DFT (r2SCAN) predicts that ordered Zr2In0.5Ga0.5 (I422, #97) has a ρ(300 K) of 42 μΩ·cm.
DFT-PBEsol predicts that MoSiSb (I4mm) has a ρ(300 K) of 19 μΩ·cm.
DFT-PBEsol predicts that SrMgGaAl2 (Imm2, #44) has a ρ(300 K) of 16 μΩ·cm.
DFT-PBEsol predicts that Sc2ZnSb (Amm2, #38) has a ρ(300 K) of 38 μΩ·cm.
DFT-PBEsol predicts that ScHf2N (Cmmm, #65) has a ρ(300 K) of 24 μΩ·cm.
DFT (r2SCAN) gives BaAu (R-3m, #166) a ρ(300 K) of 32 μΩ·cm.
DFT (r2SCAN) predicts that Ti6AuAs2 (P-62m, #189) has a ρ(300 K) of 50 μΩ·cm.
DFT-PBEsol gives Pt2CuAl (I4/mmm, #139) a ρ(300 K) of 4 μΩ·cm.
DFT (r2SCAN) predicts that HfTaInAl (P4mm, #99) has a ρ(300 K) of 17 μΩ·cm.
DFT (r2SCAN) predicts that PtPdNi2Si2 (P4mm, #99) (under uniaxial strain of -1.6% in the [001] direction) has a ρ(300 K) of 10 μΩ·cm.
DFT-PBEsol gives Sc4SbGaN2 (P-6m2) a ρ(300 K) of 30 μΩ·cm.
DFT-PBEsol predicts that Y3PtGa3Si2 (P-62m) has a ρ(300 K) of 53 μΩ·cm.
DFT-PBEsol gives Mo2RuNi (P4/mmm) a ρ(300 K) of 13 μΩ·cm.
DFT-PBEsol predicts that Nb2VRh (P4/mmm) has a ρ(300 K) of 45 μΩ·cm.
DFT (r2SCAN) gives Mg2La3Ga (Cmmm, #65) a ρ(300 K) of 158 μΩ·cm.
DFT (r2SCAN) predicts that TaHfInC (P-3m1) (on the lattice of TaNbInC) has a ρ(300 K) of 34 μΩ·cm.
DFT (r2SCAN) predicts that ordered Ti0.2Zr0.8 (I4/m, #87) has a ρ(300 K) of 67 μΩ·cm.
DFT-PBEsol predicts that TiMo5 (C2/m) has a ρ(300 K) of 7 μΩ·cm.
DFT-PBEsol gives SrRhZn (P-6m2) a ρ(300 K) of 8 μΩ·cm.
DFT (r2SCAN) gives AlB2-type YB2 (P6/mmm) a ρ(300 K) of 14 μΩ·cm. Measurements on it find a resistivity of 39 μΩ cm (300 K).
DFT-PBEsol predicts that La2AsTe (R3m) has a ρ(300 K) of 57 μΩ·cm.
DFT-PBEsol gives Ti2InGa (P4/mmm) a ρ(300 K) of 18 μΩ·cm.
DFT-PBEsol gives W2Al (P-3m1, #164) a ρ(300 K) of 16 μΩ·cm.
DFT (r2SCAN) predicts that CaZnSn (P6_3/mmc, #194) (constrained to the BaZnSn lattice) (remark: doubtful) has a ρ(300 K) of 373 μΩ·cm.
DFT-PBEsol predicts that Ni6Ge2Si (P-62m, #189) (biaxially strained by -1% in the (0001) plane) has a ρ(300 K) of 19 μΩ·cm.
DFT (r2SCAN) gives ZrTi2MoGe2 (P4mm, #99) a ρ(300 K) of 27 μΩ·cm.
DFT (r2SCAN) predicts that MgRh2In (Fm-3m, #225) (constrained to the MgNi2In lattice) has a ρ(300 K) of 3 μΩ·cm.
DFT (r2SCAN) predicts that W2IrNi (Pmmm, #47) has a ρ(300 K) of 16 μΩ·cm.
DFT (r2SCAN) gives SrCa2Al (P4/mmm, #123) a ρ(300 K) of 26 μΩ·cm.
DFT-PBEsol gives Hf3NbN4 (Pmm2, #25) a ρ(300 K) of 64 μΩ·cm.
DFT (r2SCAN) gives MgNi2In (P6_3/mmc, #194) a ρ(300 K) of 12 μΩ·cm.
DFT (r2SCAN) gives Ti4AlO2S (P-6m2, #187) a ρ(300 K) of 117 μΩ·cm.